Simulation summary

| crystal | symmetry | system | experiment | method | remark | cell volume per atom [Å^3/atom] |
|---|---|---|---|---|---|---|
| orthorhombic Ir₂Ta₂La | Fmmm, no. 69 | - | - | optB88-vdW | - | 21.5 |
| orthorhombic Ag₄CuRh | Pmmm, no. 47 | - | - | PBEsol | - | 15.3 |
| monoclinic Ga₂In₂Se₃Te | Cm, no. 8 | ε_biax = +2% in the (100) plane | - | HSE06+D3(BJ) | - | 27.8 |
| hexagonal Al₃CoRu₂Ti₃ | P6̄2m, no. 189 | - | - | PBEsol | - | 14.3 |
| tetragonal AuPdZr₄ | P4/mmm, no. 123 | - | - | HISS | - | 20.6 |
| tetragonal Ga₂CuLiSe₄ | I4̄2m, no. 121 | ε_[100] = +1%, uniaxial | - | HSE06 | - | 22.6 |
| cubic ordered Cd₀.₇₅Hg₀.₂₅Te | P4̄3m, no. 215 | - | - | GAM | - | 38.8 |
| RuAl7 | Cmmm | - | - | HISS | - | 14.9 |
| tetragonal Cu₃AsTe₄ | I4̄2m, no. 121 | - | - | vdW-DF-cx | - | 26.3 |
| In2AsSb | R-3m | - | - | PET-OMAD-S (machine-learned potential) | - | 25.0 |
| tetragonal Zn₄Pd₃Ir | P4/mmm, no. 123 | - | - | r2SCAN+SOC | - | 13.8 |
| tetragonal Al₂Pt₅Sc | I4/mmm, no. 139 | - | - | HSE06 | - | 15.0 |
| CaO | Pm-3m | - | CaO (Fm-3m): volume = 13.97 Å³/atom (293 K, diffraction) | r²SCAN | - | 12.3 |
| B3P2Sb | Imm2 | - | - | LDA | - | 13.3 |
| hexagonal TaLiTe₂ | P6₃/mmc, no. 194 | - | - | SCAN0 | - | 22.0 |
| rhombohedral RhNa₂CsCl₆ | R3̄, no. 148 | under an applied pressure of 8 GPa | - | LDA | - | 20.7 |
| trigonal MnW₂S₄Se₂ | P3m1, no. 156 | - | - | r2SCAN+rVV10 | not the ground state | 19.4 |
| L12 Pt₃Ni | Pm3̄m, no. 221 | - | - | PBEsol | - | 14.0 |
| L11 PtCu | R-3m | at 6 GPa | - | MEAM (force field) | - | 13.4 |
| L12 TiIr3 | Pm-3m | - | volume = 14.21 Å³/atom (diffraction) | r²SCAN | - | 14.3 |
| orthorhombic ordered PbSe₀.₅Te₀.₅ | Pmm2, no. 25 | - | - | optB86b-vdW | - | 32.1 |
| rutile hafnium dioxide | - | ε_biax = -1% in the (001) plane | unstrained HfO2 (P21/c): volume = 11.53 Å³/atom (diffraction) | PET-OMat-S (machine-learned potential) | - | 12.5 |
| LaZnSi | P-6m2 | - | - | r2SCAN-L | - | 22.5 |
| cubic CaBa₂SeO₆ | Fm3̄m, no. 225 | - | - | AM05 | - | 13.9 |